Formula  Space group  Case  experimental value  Functional  Remark  Result
antifluorite Li2Se  -  arsenic incorporated on the selenium sublattice (As_Se), 1 out of 16  -  r2SCAN+D4  -  substitution energy 3.36 eV
ZrGeSi (110)  F222, #22  8.9 Å thin film  -  GGA-PBE  -  calculated band gap 0.00 eV
HfTiVN3  P3m1, #156  oxygen incorporated on the nitrogen sublattice (O_N) (next to 3 Hf and 3 Ti), doped with 16.7% oxygen  -  r²SCAN  -  lattice constant a 3.079 Å; lattice constant c 7.354 Å; mean distance from the doped site to its 6 nearest neighbours 2.301 Å; change in volume per atom 1.065 %
LuAu2In  Fm-3m, #225  lead incorporated on the indium sublattice (Pb_In), 1 out of 8  -  r²SCAN  -  substitution energy 0.65 eV
rock-salt InP  Fm-3m, #225  neutral indium vacancy defect (v_In), supercell of 32 atoms, under indium-rich conditions  -  PET-OMAD-S (machine-learned potential)  -  formation energy 2.18 eV
Tl2O  R-3m, #166  2D form, number of layers: 1  -  PBEsol+D3(BJ)  -  ionization potential 4.68 eV
Ge3Si  P-1  neutral Si-on-Ge antisite (site 1 of 3), 32-atom cell  -  GGA-PBE  -  calculated widest gap near the Fermi level 0.447 eV; calculated gap between filled and empty levels 0.447 eV
Na2ClF (110)  P4/mmm, #123  8.0 Å thin film  -  SevenNet-0 (machine-learned potential)  -  surface energy 0.08 J/m2
β-Ge3N4 (0001)  P63/m, #176  4.7 Å thin film  -  WC  -  ionization potential 6.06 eV
BiSbTe3  P21/m, #11  2D form, 2L  -  HSE06@PBE  -  electron affinity 4.16 eV
SnSi2  P3m1  Sb substituting for Sn (site 1 of 2), 12.5% Sb  -  PBE+D3  -  calculated gap between filled and empty levels 0.000 eV
Ga4AlZn3  Imm2, #44  -  -  GGA-PBE  -  mean distance from Zn to its 7 nearest neighbours 2.746 Å
TaSTe (001)  F-43m, #216  16.0 Å thin film  -  r²SCAN  -  work function 4.77 eV
Ti3Co4Al5  Pm, #6  -  -  SevenNet-0 (machine-learned potential)  -  shear modulus (Hill average) 39.91 GPa; Young's modulus (Hill average) 109.2 GPa
tetragonal GeAs (100)  -  5.6 Å thin film  bulk GeAs (monoclinic layered, C2/m): band gap 0.8 eV (single crystal, 77 K, scanning tunnelling spectroscopy)  r²SCAN  -  calculated band gap 0.00 eV
IrPt2NiAl4  Pmm2  -  -  GGA-PBEsol  -  density of states within about 0.4 eV of the Fermi level 0.378 states/eV per atom
MoSi2-type Au2Al  I4/mmm  (001) surface, 17.5 Å film  bulk Au2Al (phase not stated): band gap 0 eV (metallic, no gap)  r²SCAN  -  calculated band gap 0.00 eV
ordered Al0.5Ga0.5BN2  Amm2, #38  -  -  GGA-PBEsol  -  bulk modulus 267 GPa
WTiO4 (001)  P21/c, #14  5.0 Å thin film  -  r²SCAN  doubtful: it includes the strain energy of another functional's geometry  surface energy 1.10 J/m2
TiMo (010)  Cmmm, #65  9.2 Å thin film  -  revPBE  -  work function 4.01 eV
In3PAsSb (100)  Imm2, #44  8.7 Å thin film  -  GGA-PBEsol  -  electron affinity 4.06 eV
NbWC2  P-6m2, #187  neutral tungsten vacancy defect (v_W), relative to the pure elements, supercell of 32 atoms  -  SevenNet-0 (machine-learned potential)  -  formation energy 1.99 eV
TiVSi4  P2/c, #13  neutral silicon vacancy defect (Va_Si) (next to 5 Si, 2 Ti and 3 V), relative to the pure elements, supercell of 24 atoms  -  PET-OMat-S (machine-learned potential)  -  formation energy 2.02 eV
TaNbO5  Pmc21, #26  neutral oxygen vacancy defect (v_O) (next to 1 Nb and 1 Ta), 28 atoms/cell  -  r2SCAN0  -  calculated widest gap near the Fermi level 2.485 eV; calculated gap between filled and empty levels 1.705 eV